First-principles data

We ran r2SCAN+U on Hf2TiO5 in Amm2 (remark: the magnetic order is undecided) and found that its largest atomic moment is 0.67 μB, its magnetisation is 0.09 T, its size of the spin polarisation at Fermi level is 59 % and its lead of parallel spins over the best other order is 3 meV per magnetic atom. We ran r2SCAN+U on CoPtGa2O6 in P-1 and found that its largest atomic moment is 2.60 μB, its magnetisation is 0.00 T and its lead of parallel spins over the best other order is -1 meV per magnetic atom. We ran r2SCAN+rVV10 on FeScSe3 in Fmm2 and found that its largest atomic moment is 3.34 μB and its magnetisation is 0.00 T. When Nb10V14GaSn7H2 in Pmmm is calculated with r²SCAN, the largest atomic moment is 1.69 μB, the magnetisation is 0.00 T and the size of the spin polarisation at Fermi level is 0.00 %. We ran PBEsol on marcasite-type manganese diantimonide and found that its largest atomic moment is 2.12 μB, its magnetisation is 0.00 T, its size of the spin polarisation at Fermi level is 0.00 % and its lead of parallel spins over the best other order is -36 meV per magnetic atom. Measurements on it find an ordered moment of 2.7 μB (for Mn, 4 K, powder neutron diffraction). We ran r2SCAN+rVV10 on MnSi2 in I4/mmm and found that its largest atomic moment is 1.40 μB, its magnetisation is 0.00 T, its size of the spin polarisation at Fermi level is 0.00 % and its lead of parallel spins over the best other order is -17.8 meV per magnetic atom. When Mn2GeTaSe6 in R-3 is calculated with r2SCAN+rVV10, the largest atomic moment is 4.37 μB, the magnetisation is 0.00 T and the lead of parallel spins over the best other order is -45 meV per magnetic atom. We ran r²SCAN on Zn2MnVN4 in I-42m (remark: the magnetic order is undecided) and found that its largest atomic moment is 3.13 μB, its magnetisation is 0.00 T, its size of the spin polarisation at Fermi level is 0.00 % and its lead of parallel spins over the best other order is -1 meV per magnetic atom. When MoPO4 in P-1 is calculated with r2SCAN+U, the largest atomic moment is 1.68 μB, the magnetisation is 0.00 T and the lead of parallel spins over the best other order is -86.7 meV per magnetic atom. We ran r²SCAN on V2ZnSi3 in P1 and found that its largest atomic moment is 1.59 μB, its magnetisation is 0.00 T and its size of the spin polarisation at Fermi level is 6 %. When potassium cobalt formate in C2/c is calculated with r2SCAN+U (remark: the magnetic order is undecided), the largest atomic moment is 2.65 μB, the magnetisation is 0.21 T and the lead of parallel spins over the best other order is 0.0 meV per magnetic atom. When ScMnC2 in Amm2 is calculated with r²SCAN (remark: the magnetic order is undecided), the largest atomic moment is 2.27 μB, the magnetisation is 0.00 T, the size of the spin polarisation at Fermi level is 0.00 % and the lead of parallel spins over the best other order is -3 meV per magnetic atom. We ran r²SCAN on SnGeC in C2/m and found that its largest atomic moment is 0.16 μB, its magnetisation is 0.00 T, its size of the spin polarisation at Fermi level is 0.00 % and its lead of parallel spins over the best other order is -8 meV per magnetic atom. When CoSnF4 in C2/c is calculated with r2SCAN+U+rVV10, the largest atomic moment is 2.63 μB, the magnetisation is 0.00 T and the lead of parallel spins over the best other order is -15 meV per magnetic atom. We ran r2SCAN+rVV10 on FeSc2TaS6 in C2/m and found that its largest atomic moment is 2.73 μB, its magnetisation is 0.00 T and its lead of parallel spins over the best other order is -77 meV per magnetic atom. When Fe4Mo3O15 in R3 is calculated with r2SCAN+U (remark: the magnetic order is undecided), the largest atomic moment is 3.89 μB, the magnetisation is 0.00 T and the lead of parallel spins over the best other order is -143 meV per magnetic atom. When RbGdRuH6 in F-43m is calculated with r²SCAN, the largest atomic moment is 6.98 μB, the magnetisation is 0.77 T and the lead of parallel spins over the best other order is 2 meV per magnetic atom. When Fe2SiO3Se in Pbcm is calculated with r2SCAN+rVV10, the largest atomic moment is 3.19 μB, the magnetisation is 0.00 T and the lead of parallel spins over the best other order is -107 meV per magnetic atom. When La2NiO3(O2) in Cc is calculated with r2SCAN+U, the largest atomic moment is 1.63 μB, the magnetisation is 0.00 T and the lead of parallel spins over the best other order is -97 meV per magnetic atom. When ZrCo3Ge3 in Cmcm is calculated with r²SCAN, the largest atomic moment is 1.21 μB, the magnetisation is 0.34 T, the size of the spin polarisation at Fermi level is 38 % and the lead of parallel spins over the best other order is 5 meV per magnetic atom. We ran r2SCAN+U on BeNiAlO4 in Pnma and found that its largest atomic moment is 0.96 μB, its magnetisation is 0.20 T and its lead of parallel spins over the best other order is 4 meV per magnetic atom. We ran r²SCAN on YNbCo in P-62m and found that its largest atomic moment is 0.92 μB, its magnetisation is 0.03 T and its size of the spin polarisation at Fermi level is 13 %. We ran r2SCAN+U on Li5Fe3O8 in C2 (remark: the magnetic order is undecided) and found that its largest atomic moment is 3.94 μB, its magnetisation is 0.25 T and its lead of parallel spins over the best other order is -16 meV per magnetic atom. We ran r²SCAN on CrNiSi2 in Pnma and found that its largest atomic moment is 0.89 μB, its magnetisation is 0.00 T, its size of the spin polarisation at Fermi level is 0.00 % and its lead of parallel spins over the best other order is -14 meV per magnetic atom.